Q: What does GGA-PBEsol give for CrZr2NbN4 [I-4m2]?
A: The enthalpy of formation is -1.39 eV/atom.

Task: estimate the SCAN result for AuAg2Sn4 [C2/m] (remark: doubtful: it includes the strain energy of another functional's geometry).
Answer: enthalpy of formation -0.03 eV/atom

Q: What does r²SCAN give for Cs2AgCuBr6 [I4/mmm]?
A: The enthalpy of formation is -1.22 eV/atom.

Q: What does rVV10 give for AgAuSn8 [C222] (remark: doubtful: it includes the strain energy of another functional's geometry)?
A: The enthalpy of formation is 0.00 eV/atom.

Task: estimate the r²SCAN result for Sc4SnBiTe2 [P2/m].
Answer: enthalpy of formation -1.08 eV/atom

Q: What does RPA@r²SCAN give for Ti3Pb [Pm-3m]?
A: The enthalpy of formation is -0.09 eV/atom.

Q: What does r²SCAN give for β-TiPt?
A: The enthalpy of formation is -0.84 eV/atom.

Q: What does RPA@PBEsol give for MgCo2B2 [I4/mmm] (remark: doubtful: it includes the strain energy of another functional's geometry)?
A: The enthalpy of formation is -0.22 eV/atom.

Task: estimate the PET-OMat-S (machine-learned potential) result for CuCo4 [I4/m].
Answer: enthalpy of formation 0.09 eV/atom

Task: estimate the PET-OMat-S (machine-learned potential) result for Ta2TiSi3C6 [P3m1].
Answer: enthalpy of formation -0.03 eV/atom

Q: What does MACE-MPA-0 (machine-learned potential) give for zirconium monogermanide [P6_3/mmc] (remark: doubtful: it relaxed to a cell whose proportions differ from the given one's by over 8%)?
A: The enthalpy of formation is -0.60 eV/atom.

Q: What does GGA-PBEsol give for Fe5Pt4Ni [Pmmm]?
A: The enthalpy of formation is -0.17 eV/atom.

Q: What does rev-vdW-DF2 give for Sn2BiNbO6 [R3]?
A: The enthalpy of formation is -1.85 eV/atom.

Q: What does TM give for TiMoCo3Al3 [P-4m2] (remark: doubtful: it includes the strain energy of another functional's geometry)?
A: The enthalpy of formation is -0.26 eV/atom.

Task: estimate the GGA-PBEsol result for NiCu [Pm-3m].
Answer: enthalpy of formation 0.09 eV/atom

Q: What does PET-OMat-S (machine-learned potential) give for NiPdZn10 [Imm2]?
A: The enthalpy of formation is -0.17 eV/atom.

Task: estimate the r²SCAN result for Ga5P2BiSb2 [R3m].
Answer: enthalpy of formation -0.21 eV/atom

Task: estimate the MACE-MPA-0 (machine-learned potential) result for W2AuAl [I4/mmm].
Answer: enthalpy of formation 0.15 eV/atom

Q: What does revTPSS give for FeCoAl4O8 [F-43m] (remark: not the ground state; doubtful: it includes the strain energy of another functional's geometry)?
A: The enthalpy of formation is -2.44 eV/atom.

Q: What does SCAN+rVV10 give for H4Hg2N2BrCl [Pmm2] (remark: doubtful: it includes the strain energy of another functional's geometry)?
A: The enthalpy of formation is -0.40 eV/atom.

Q: What does BEEF-vdW give for NbRuSi [Pnma]?
A: The enthalpy of formation is -0.68 eV/atom.

Task: estimate the MS-B86bl result for Sc2CuInO5 [P3m1] (remark: doubtful: it includes the strain energy of another functional's geometry).
Answer: enthalpy of formation -2.09 eV/atom

Q: What does PET-OMat-S (machine-learned potential) give for CoAsS3 [C2/m] (remark: doubtful: it includes the strain energy of another functional's geometry)?
A: The enthalpy of formation is -0.14 eV/atom.

Task: estimate the SevenNet-l3i5 (machine-learned potential) result for LiBi2NbSe6 [C2/m].
Answer: enthalpy of formation -0.54 eV/atom

Task: estimate the r²SCAN result for V4TaC5 [I4/m].
Answer: enthalpy of formation -0.59 eV/atom

Q: What does GGA-PBEsol give for Pb2MgSnS4 [Pmm2]?
A: The enthalpy of formation is -0.71 eV/atom.

Q: What does GGA-PBEsol give for KSnAs [P6_3mc]?
A: The enthalpy of formation is -0.39 eV/atom.

Task: estimate the r²SCAN result for IrNi4Ag3 [P3m1] (remark: doubtful: it includes the strain energy of another functional's geometry).
Answer: enthalpy of formation 0.20 eV/atom

Task: estimate the HSE result for In5Ga3Se8 [Pm] (remark: doubtful: it includes the strain energy of another functional's geometry).
Answer: enthalpy of formation -0.56 eV/atom

Task: estimate the RPA@r²SCAN result for γ''-NbNi3 [I4/mmm].
Answer: enthalpy of formation -0.26 eV/atom
When NbNi3 (Pmmn) is measured, the formation enthalpy is -130 kJ/mol, or -0.33 eV per atom (give or take 0.049, by calorimetry).

Task: estimate the HSE result for Pb5CdSe6 [C2/m].
Answer: enthalpy of formation -0.60 eV/atom

Q: What does MACE-MPA-0 (machine-learned potential) give for MgLa2PbO6 [R-3]?
A: The enthalpy of formation is -2.67 eV/atom.